cubic U3As4 in I-43d, no. 220 by PET-OMat-S (machine-learned potential) -> G_VRH 50.02 GPa, Young's modulus E in the Hill approximation 128.0 GPa, second-order elastic constant C11 180.8 GPa, second-order elastic constant C12 54.86 GPa, second-order elastic constant C44 42.86 GPa, isotropic Poisson ratio (VRH) 0.280
2H-zinc monosulfide by DFT (LDA) -> G_VRH 32.54 GPa, Young's modulus E in the Hill approximation 87.52 GPa, second-order elastic constant C11 137.9 GPa, second-order elastic constant C12 75.85 GPa, second-order elastic constant C13 62.60 GPa; vs experiment: shear modulus = 33.3 GPa (single crystal), Young's modulus = 87.3 GPa (single crystal), C11 = 122 GPa (single crystal, ultrasonic), C12 = 66.3 GPa, C13 = 50.9 GPa
monoclinic Mg2Pt2Si3 in C2/m, no. 12 by PET-OMat-S (machine-learned potential) -> G_VRH 38.89 GPa, Young's modulus E in the Hill approximation 105.1 GPa, isotropic Poisson ratio (VRH) 0.351, longitudinal sound velocity vl (polycrystalline) 4.706 km/s, speed of sound (shear waves, polycrystal) 2.254 km/s, elastic Debye temperature θD 298.2 K
Hg2SiSe4 in I-42m by SG4 -> G_VRH 13.26 GPa, Young's modulus E in the Hill approximation 34.49 GPa, second-order elastic constant C11 41.24 GPa, second-order elastic constant C12 17.65 GPa, second-order elastic constant C13 25.53 GPa
tetragonal Ni2CuSn in P4/mmm, no. 123 by PET-OMat-S (machine-learned potential) -> G_VRH 56.89 GPa, Young's modulus E in the Hill approximation 151.2 GPa, energy relative to the Fm-3m phase 12.49 meV per atom, isotropic Poisson ratio (VRH) 0.328, longitudinal sound velocity vl (polycrystalline) 4.885 km/s, speed of sound (shear waves, polycrystal) 2.469 km/s
orthorhombic chromous bromide (CrBr2) in Cmc2_1, no. 36 by HSE06+D3 (remark: not the ground state) -> G_VRH 7.88 GPa, Young's modulus E in the Hill approximation 19.97 GPa, largest local spin magnetic moment μ_spin 3.756 μ_B, isotropic Poisson ratio (VRH) 0.267
tetragonal Ta5WCo4 in P4/mmm, no. 123 by EAM (force field) -> G_VRH 45.34 GPa, Young's modulus E in the Hill approximation 125.1 GPa, second-order elastic constant C11 187.8 GPa, second-order elastic constant C12 170.6 GPa, second-order elastic constant C13 156.0 GPa, second-order elastic constant C33 219.9 GPa
orthorhombic Mn2FePb3 in Cmmm, no. 65 by DFT-r2SCAN (remark: doubtful) -> G_VRH 30.37 GPa, Young's modulus E in the Hill approximation 76.99 GPa, orbital moment of the most magnetic element 0.050 μ_B, isotropic Poisson ratio (VRH) 0.268, longitudinal sound velocity vl (polycrystalline) 3.128 km/s, speed of sound (shear waves, polycrystal) 1.762 km/s
BaMgAg2Ta2O8 in P-3 by N12 -> G_VRH 28.59 GPa, Young's modulus E in the Hill approximation 77.03 GPa, second-order elastic constant C11 136.5 GPa, second-order elastic constant C12 89.51 GPa, second-order elastic constant C13 50.24 GPa
tetragonal Ta2VPd12 in I4/m, no. 87 by SevenNet-0 (machine-learned potential) -> G_VRH 34.73 GPa, Young's modulus E in the Hill approximation 97.91 GPa, second-order elastic constant C11 212.6 GPa, second-order elastic constant C12 154.6 GPa, second-order elastic constant C13 173.8 GPa, second-order elastic constant C33 196.7 GPa
BaHfAs2O8 in P-3m1 by MACE-MPA-0+D3(BJ) (machine-learned potential) -> G_VRH 35.81 GPa, Young's modulus E in the Hill approximation 90.73 GPa, second-order elastic constant C11 144.1 GPa, second-order elastic constant C12 70.51 GPa, second-order elastic constant C13 29.50 GPa, second-order elastic constant C33 79.94 GPa
tetragonal Rb2CaMgAs2 in P-4m2, no. 115 by PET-OMat-S+D3(BJ) (machine-learned potential) -> G_VRH 15.10 GPa, Young's modulus E in the Hill approximation 37.87 GPa, second-order elastic constant C11 54.55 GPa, second-order elastic constant C12 11.14 GPa, second-order elastic constant C13 14.60 GPa, second-order elastic constant C33 41.91 GPa
orthorhombic Au3Ge in Imm2, no. 44 by PET-OMat-S (machine-learned potential) -> G_VRH 12.56 GPa, Young's modulus E in the Hill approximation 35.84 GPa, energy relative to the Pmmn phase 2.55 meV per atom, isotropic Poisson ratio (VRH) 0.426, longitudinal sound velocity vl (polycrystalline) 2.571 km/s, speed of sound (shear waves, polycrystal) 0.922 km/s
rhombohedral Pd3InSnBi in R3, no. 146 by PET-OMAD-S (machine-learned potential) -> G_VRH 12.92 GPa, Young's modulus E in the Hill approximation 37.14 GPa, second-order elastic constant C11 99.14 GPa, second-order elastic constant C12 90.59 GPa, second-order elastic constant C13 105.6 GPa, second-order elastic constant C33 157.8 GPa
tetragonal K2AlH5 in P4/mmm, no. 123 by PET-OMat-S (machine-learned potential) -> G_VRH 13.28 GPa, Young's modulus E in the Hill approximation 32.35 GPa, second-order elastic constant C11 38.86 GPa, second-order elastic constant C12 1.55 GPa, second-order elastic constant C13 9.39 GPa, second-order elastic constant C33 60.78 GPa
Cu2ZnHfS4 in P-42m by PET-OMAD-S (machine-learned potential) -> G_VRH 19.24 GPa, Young's modulus E in the Hill approximation 53.58 GPa, second-order elastic constant C11 103.3 GPa, second-order elastic constant C12 78.36 GPa, second-order elastic constant C13 73.12 GPa, second-order elastic constant C33 94.06 GPa
monoclinic CdMnSe2 in Cm, no. 8 by MACE-MPA-0+D3(BJ) (machine-learned potential) -> G_VRH 10.58 GPa, Young's modulus E in the Hill approximation 29.39 GPa, highest Γ-point phonon frequency of the simulation cell 203.0 1/cm, isotropic Poisson ratio (VRH) 0.389, longitudinal sound velocity vl (polycrystalline) 3.407 km/s, speed of sound (shear waves, polycrystal) 1.453 km/s
tetragonal Fe3CoNi4 in P4/mmm, no. 123 by EAM (force field) -> G_VRH 59.30 GPa, Young's modulus E in the Hill approximation 157.1 GPa, second-order elastic constant C11 269.6 GPa, second-order elastic constant C12 46.61 GPa, second-order elastic constant C13 131.7 GPa, second-order elastic constant C33 182.4 GPa
Se2F in C2/m by vdW-DF3-opt1 (remark: doubtful: the smearing may have much effect on the result) -> G_VRH 12.60 GPa, Young's modulus E in the Hill approximation 32.96 GPa
orthorhombic Fe2Pd3Pt2Ni in Pmm2, no. 25 by EAM (force field) -> G_VRH 58.96 GPa, Young's modulus E in the Hill approximation 160.3 GPa, isotropic Poisson ratio (VRH) 0.359, longitudinal sound velocity vl (polycrystalline) 4.453 km/s, speed of sound (shear waves, polycrystal) 2.085 km/s, elastic Debye temperature θD 293.8 K
cubic SrAg4Sn in F-43m, no. 216 by PET-OMAD-S (machine-learned potential) -> G_VRH 26.60 GPa, Young's modulus E in the Hill approximation 71.03 GPa, second-order elastic constant C11 98.01 GPa, second-order elastic constant C12 58.73 GPa, second-order elastic constant C44 32.59 GPa, isotropic Poisson ratio (VRH) 0.335
monoclinic Co3Au7 in C2/m, no. 12 by MACE-MPA-0 (machine-learned potential) -> G_VRH 31.93 GPa, Young's modulus E in the Hill approximation 88.68 GPa, isotropic Poisson ratio (VRH) 0.389, longitudinal sound velocity vl (polycrystalline) 3.324 km/s, speed of sound (shear waves, polycrystal) 1.419 km/s, elastic Debye temperature θD 188.4 K
orthorhombic Co2Pd2Pt3 in Imm2, no. 44 by EAM (force field) -> G_VRH 72.29 GPa, Young's modulus E in the Hill approximation 198.5 GPa, isotropic Poisson ratio (VRH) 0.373, longitudinal sound velocity vl (polycrystalline) 4.753 km/s, speed of sound (shear waves, polycrystal) 2.139 km/s, elastic Debye temperature θD 299.8 K
monoclinic TiNbO4 in C2/m, no. 12 by SevenNet-0 (machine-learned potential) -> G_VRH 35.25 GPa, Young's modulus E in the Hill approximation 98.29 GPa, isotropic Poisson ratio (VRH) 0.394, longitudinal sound velocity vl (polycrystalline) 6.874 km/s, speed of sound (shear waves, polycrystal) 2.872 km/s, elastic Debye temperature θD 408.6 K